Within DFT-LDA, zinc-blende GaN in F-43m is found to have a volume of 11.1 Å³ per atom. Experiment gives GaN (P63mc) a volume of 11.52 Å³/atom (diffraction).
Within PET-OMat-S (machine-learned potential), Mg₂Cd₂TeSe₃ in R3m is found to have a lowest optical phonon at the zone centre (negative if imaginary) of 27.40 cm⁻¹.
Within DFT (PBE), indium(III) nitride in F-43m is found to have a bulk modulus of 114 GPa. Measurements on InN (wurtzite, P63mc) find a bulk modulus of 125.5 GPa (X-ray diffraction).
Within DFT (PBEsol), dicopper oxide in Pn-3m is found to have a volume of 12.5 Å³ per atom. As measured, it has a volume of 12.96 Å³/atom (diffraction).
beta-gallium(II) selenide (+1% equibiaxial strain in (0001)) was studied in PBE+D3(BJ), where its lattice constant a equals 3.809 Å, its lattice constant c equals 15.85 Å, its density equals 4.960 g/cm³, its mean distance to the nearest neighbour equals 2.466 Å, its shortest distance from Ga to its first shell of neighbours equals 2.445 Å and its longest distance from Ga to its first shell of neighbours equals 2.487 Å. As measured, unstrained GaSe (P63/mmc) has a = 3.749, c = 15.907 Å. As measured, unstrained GaSe (hexagonal, P63/mmc) has a density of 5.03 g/cm³.
Hf2ZrS5Se in P3m1 was studied in PBE+D3(BJ), where its hole mass (harmonic mean over directions) equals 0.306 m_e.
sphalerite-type cadmium(II) telluride (ε_[111] = -4.5%, uniaxial) was studied in Stillinger-Weber (force field), where its energy relative to the unstrained cell equals 9.671 meV/atom and its uniaxial stress, positive in tension equals -1.959 GPa.
FePtNi6 in Pmm2 was studied in DFT-LDA, where its density of states within about 0.2 eV of the Fermi level equals 1.262 states/eV per atom, its spin polarisation near the Fermi level equals -68.44 % and its largest spin moment on one atom equals 2.860 μB.